Calculated properties

tetragonal B5CLa (P4mm) by DFT (LDA) (remark: doubtful: it includes the strain energy of another functional's geometry) → energy of formation -0.3 eV per atom
monoclinic Bi2O5Sr2 (P21/c) by MACE-MPA-0 (machine-learned potential) → energy of formation -2.1 eV per atom
hexagonal AlGaIn2O6 (P-6m2) by DFT-PBE → energy of formation -2.0 eV per atom
α-titanium monoxide (C2/m) by SCAN (remark: doubtful: it includes the strain energy of another functional's geometry) → energy of formation -2.8 eV per atom [measured: formation enthalpy = -542.6 kJ/mol (298 K, Kubaschewski thermochemical tables)]
tetragonal AlLa2O6Ru (P4/mmm) by vdW-DF (remark: doubtful: it includes the strain energy of another functional's geometry) → energy of formation -2.9 eV per atom
cubic lead hafnate (Pm-3m) by DFT-PBE (remark: doubtful: it includes the strain energy of another functional's geometry) → energy of formation -2.4 eV per atom
trigonal GeSeSn2Te2 (P-3m1) by BLYP → energy of formation -0.2 eV per atom
hexagonal ordered MnSe0.5Te0.5 (P-6m2) by DFT-PBE (remark: not the ground state) → energy of formation -0.2 eV per atom
La3YO6 (P3m1) by LAK (remark: doubtful: it includes the strain energy of another functional's geometry) → energy of formation -3.8 eV per atom
orthorhombic AlSe3Y (Imma) by PW91 (remark: doubtful: it includes the strain energy of another functional's geometry) → energy of formation -1.2 eV per atom
MgCdGe2O4 (P4mm) by DFT-PBE (remark: doubtful: it includes the strain energy of another functional's geometry) → energy of formation -1.2 eV per atom
rhombohedral Al5As5Ga2P2 (R3m) by DFT-PBE → energy of formation -0.5 eV per atom
tetragonal NiPt2Re (P4/mmm) by PET-OMat-S (machine-learned potential) → energy of formation 0.1 eV per atom
trigonal CoMo2Ni (P3m1) by MACE-MPA-0 (machine-learned potential) → energy of formation 0.2 eV per atom
HfTaNbC3 (P3m1) by DFT-PBE → energy of formation -0.8 eV per atom
monoclinic O3Pb2Zn (C2/m) by DFT-PBEsol → energy of formation -1.1 eV per atom
CuAu-ordered silver indium selenide by MACE-MPA-0+D3(BJ) (machine-learned potential) → energy of formation -0.4 eV per atom [measured: AgInSe2 (I-42d): formation enthalpy = -241.8 kJ/mol, or -0.6265 eV/atom]
monoclinic LuO7ScSi2 (C2/c) by DFT (r2SCAN) → energy of formation -3.5 eV per atom
trigonal Ge2SbScTe5 (P3m1) by DFT (LDA) → energy of formation -0.4 eV per atom
cubic HgMnNi2 (Fm-3m) by DFT-PBEsol → energy of formation 0.1 eV per atom
Ni5Au7AgSb3 (Amm2) by DFT-PBE (remark: doubtful: it includes the strain energy of another functional's geometry) → energy of formation 0.2 eV per atom
tetragonal CuO2Sn (P4mm) by DFT (r2SCAN) (remark: doubtful: it includes the strain energy of another functional's geometry) → energy of formation -1.0 eV per atom
tetragonal O6Pb2SnTi (P4/mmm) by DFT-PBEsol → energy of formation -1.9 eV per atom
rhombohedral ordered GeTe0.75Se0.25 (R3m) by DFT-PBEsol → energy of formation -0.1 eV per atom